| Crystal | Space group | System | Theory | Remark | Result | lab value |
|---|---|---|---|---|---|---|
| GeSn2Se2Te | P3m1 | - | HSE06 | - | calculated electronic band gap 0.58 eV | - |
| rhombohedral Al4BAs3Sb2 | R3m | - | N12 | - | calculated electronic band gap 0.00 eV | - |
| YInF4 | C2/c | - | HSE06 | - | calculated electronic band gap 3.55 eV | - |
| Co2CuAl | Fmmm | - | HISS | doubtful: the cell isn't fully relaxed | net spin moment 0.87 μB per atom | - |
| TaTi2N3 | P63mc | - | MS1 | doubtful: it includes the strain energy of another functional's geometry | formation energy -1.11 eV atom⁻¹ | - |
| LuNiAs | P63/mmc | - | r2SCAN | - | polycrystalline shear modulus in the Voigt-Reuss-Hill approximation 55.11 GPa; polycrystalline Young's modulus (Hill) 143.9 GPa; c11 236.0 GPa; c12 119.0 GPa; c13 78.37 GPa; c33 142.4 GPa | - |
| Ti2MnIr2CuGa2 | P-4m2 | - | r2SCAN | - | density of states within about 0.2 eV of the Fermi energy 0.289 states/eV per atom | - |
| cubic lithium gallium carbide (LiGaC) | F-43m | keeping the LiAlC lattice | revM06 | - | calculated electronic band gap 3.06 eV | - |
| AgPS | Pnma | - | LDA | - | density of states within about 0.4 eV of the Fermi energy 0.080 states/eV per atom | - |
| hexagonal intermetallic Mo3Rh2Ni | P-6m2 | - | LDA | - | density of states within about 0.2 eV of the Fermi energy 0.952 states/eV per atom | - |
| orthorhombic gallium monosulfide | Pnnm | - | PBEsol+D3(BJ) | doubtful: it relaxed to a cell whose proportions differ from the given one's by over 8% | volume per atom 18.5 Å^3/atom | GaS (P63/mmc): volume 21.57 Å³/atom (diffraction) |
| Zr2CoNi | P21/m | - | EAM (force field) | doubtful: it relaxed to a cell whose proportions differ from the given one's by over 8% | volume per atom 16.0 Å^3/atom | - |
| galena (PbS) | Fm-3m | - | r2SCAN | - | volume per atom 26.7 Å^3/atom | volume 26.06 Å³/atom (250 K, diffraction) |
| trigonal TiPtS3Se | P3m1 | - | HSE06+D3(BJ) | - | calculated electronic band gap 0.00 eV | - |
| orthorhombic magnesium zinc yttrium silicide (MgZnYSi2) | Pmmm | - | HSE12 | - | density of states within about 0.4 eV of the Fermi energy 0.234 states/eV per atom; maximum zone-centre vibrational frequency of the computational cell 484.5 cm-1 | - |
| orthorhombic intermetallic Au3Pd2 | Immm | - | r2SCAN | - | density of states within about 0.2 eV of the Fermi energy 0.327 states/eV per atom | - |
| cubic intermetallic Na2Pt | Fm-3m | - | PET-MAD-S 1.6+D3(BJ) (machine-learned potential) | - | volume per atom 24.5 Å^3/atom | - |
| tetragonal intermetallic Ti4TaCo3 | P4/mmm | - | PBEsol | - | lowest Γ-point phonon frequency excluding acoustic modes (imaginary reported as negative) 67.96 cm-1 | - |
| orthorhombic lanthanum orthotantalate | - | +3% biaxial strain parallel to (100), zero out-of-plane strain | r2SCAN+SOC | - | strain energy 19.74 meV per atom; direction-averaged in-plane stress σ_ip (positive for tension) 7.144 GPa | - |
| cubic intermetallic ScZrW4 | F-43m | - | r2SCAN | - | density of states within about 0.2 eV of the Fermi energy 0.663 states/eV per atom | - |
| ZrHf2SSe5 | P3m1 | -0.5% uniaxial strain along [11-20] | HSE06 | - | calculated electronic band gap 1.01 eV | - |
| hexagonal sodium indate | P63/mmc | - | PBEsol | - | calculated electronic band gap 1.93 eV | NaInO2 (R-3m): optical gap 3.85 eV (from a Tauc plot, at an unstated temperature, by diffuse reflectance, on a powder) |
| SrAg2Te2 | P-3m1 | - | optB88-vdW | - | calculated minimum direct band gap 0.948 eV | - |
| orthorhombic LiSb3O4Cl2 | Amm2 | +3% biaxial strain parallel to (100), zero out-of-plane strain | PBE0 | - | calculated electronic band gap 3.58 eV | - |